Calculated properties

compound	space group	system	method	remark	result
(0001)-oriented Ta$_{2}$SrN$_{2}$ surface	R$\bar{3}$m	-	r2SCAN	-	vacuum work function 3.18 eV
TiPbO$_{4}$	C2/c	-	r2SCAN+rVV10	-	average volume per atom 11.4 A^3/atom
(001)-oriented Ta$_{2}$Sb$_{3}$S$_{4}$ surface	P$\bar{1}$	-	r2SCAN+D4	-	vacuum work function 6.00 eV
SnBe$_{4}$SrO$_{7}$	P6$_{3}$mc	V$_{\mathrm{O}}^{0}$ defect, O-rich limit	r2SCAN+rVV10	-	E$_{f}$ 5.90 eV
(11$\bar{2}$0)-oriented Co$_{3}$MnTaSc surface	R3m	-	r2SCAN	-	vacuum work function 3.98 eV
Ta5Ag	C2/m	pH: 7	a Pourbaix diagram (r2SCAN, with tabulated energies of ions and oxides)	-	Pourbaix decomposition energy at pH 7 and 1.23 V 8.35 eV per atom; proportion of atoms other than O and H forming aqueous or gaseous species at 1.23 V and pH 7 17 %; PBR based on oxygen-containing solid products (pH 7, 1.23 V) 1.9
TiSi$_{2}$O$_{6}$	C2/m	-	r2SCAN	-	average volume per atom 12.1 A^3/atom
(0001)-oriented PtRu$_{3}$ surface	P$\bar{6}$m2	slab: large	RPBE	-	hydrogen adsorption energy calculated with the RPBE functional -0.52 eV
MnCaO$_{2}$	R$\bar{3}$m	-	r2SCAN+U	-	density 4.30 g/cc; energy relative to the most stable decomposition products 23 meV/atom
MoWBiKO$_{8}$	I$\bar{4}$	-	r2SCAN+rVV10	-	energy relative to the most stable decomposition products 32 meV/atom
In$_{4}$BaO$_{7}$	C2/c	-	r2SCAN	-	density 5.21 g/cc; energy relative to the most stable decomposition products 166 meV/atom; cohesive energy per atom 4.50 eV per atom
Be$_{12}$BC$_{7}$	R$\bar{3}$	-	r2SCAN	-	ΔE$_{f}$ -0.05 eV per atom
MoPt2-type VPt2	Immm	-	r2SCAN	-	average formation energy E$_{f}$ for a vacancy set 1.89 eV
Cu$_{2}$Zr$_{3}$P$_{4}$	R$\bar{3}$m	-	r2SCAN	-	average volume per atom 16.8 A^3/atom
Co$_{5}$Mn$_{2}$Si$_{12}$	I4/mmm	-	r2SCAN	-	calculated E$_{g}$ 0.00 eV
PbCu$_{5}$MgCa$_{6}$P$_{5}$	P$\bar{6}$2m	-	r2SCANh	-	calculated E$_{g}$ 0.49 eV
BaCoSi3O9	P-6c2	-	r2SCAN	-	rigidity modulus 65 GPa; Young's modulus (Y) 168 GPa
CuPt$_{2}$	C2/m	-	r2SCAN+rVV10	-	rigidity modulus 84 GPa; Young's modulus (Y) 227 GPa
(100)-oriented Be$_{3}$Cs$_{4}$As$_{2}$S$_{2}$ surface	Cccm	-	HSE06, as a correction to r2SCAN	-	ionisation energy calculated with HSE06 1.41 eV; HSE06 electron affinity -0.61 eV
CoLi$_{2}$N	P4/mmm	-	r2SCAN	-	ΔE$_{f}$ -0.35 eV per atom
PbZr$_{2}$C	P6$_{3}$/mmc	-	r2SCAN	-	ΔE$_{f}$ -0.79 eV per atom
Ti2ON	P-62m	-	r2SCAN	-	ΔE$_{f}$ -2.24 eV per atom
Y$_{2}$BaSiO$_{3}$N$_{2}$	Fmmm	-	an estimate of Ce³⁺'s light (PBEsol ΔSCF and a learned potential's force constants, scaled to measurement)	-	estimated photon energy of 5d → 4f emission from trivalent cerium 1.97 eV
NiSbO4	Cmmm	-	r2SCAN	-	largest site-resolved magnetic moment 1.00 μB; spontaneous magnetization 0.19 T; magnitude of the spin polarisation of the Fermi-level density of states 100 %; energy of the lowest non-ferromagnetic order relative to the ferromagnetic state 13 meV per magnetic atom
RuCa$_{3}$NaO$_{6}$	R$\bar{3}$c	-	r2SCAN	-	average volume per atom 12.4 A^3/atom
TiCs$_{2}$O$_{3}$	Cmcm	ion: Cu, by: interstitial, directions: 1	HSE06 (on a learned potential's structures, which DFT didn't relax again where its forces were small, with any size correction from that potential's own relaxations, and in HSE06's lattice)	here with no correction for the supercell's size	E$_{m}$ (Cu_i, lowest-barrier path, HSE06) 1.14 eV
(010)-oriented Cu$_{2}$RhLa$_{2}$ surface	Cmcm	-	RPBE	-	nitrogen adsorption energy calculated with the RPBE functional -0.32 eV
ZnIn8Al6SiP16	P-4	-	HSE06	-	calculated E$_{g}$ (with SOC) 1.97 eV
GaV$_{2}$B$_{2}$	Cmmm	-	PBEsol	-	density 6.45 g/cc; energy relative to the most stable decomposition products 158 meV/atom; electronic DOS g(E$_{F}$) 0.81 per eV per atom
PaAlBr$_{6}$Cl$_{2}$	C2	-	HSE06	-	calculated minimum direct band gap 3.28 eV
Ru$_{6}$Nb$_{7}$B$_{8}$	P6/m	V$_{\mathrm{Nb}}^{0}$ defect, Nb-rich limit	r2SCAN	-	E$_{f}$ 3.43 eV
Sr2AlSbO6	Fm-3m	-	HSE06	-	calculated minimum direct band gap 4.23 eV; calculated E$_{g}$ (with SOC) 4.23 eV